Simulation summary

GW (G0W0 from PBE) predicts that cubic ZrO2 has a computed smallest direct gap of 5.053 eV. Experiment gives ZrO2 (monoclinic, P21/c) a smallest direct gap of 5.3 eV (electron energy loss spectroscopy).
DFT (r2SCAN) gives Sc3InN4 (P-6m2, hexagonal) a volume of 14 Å³/atom.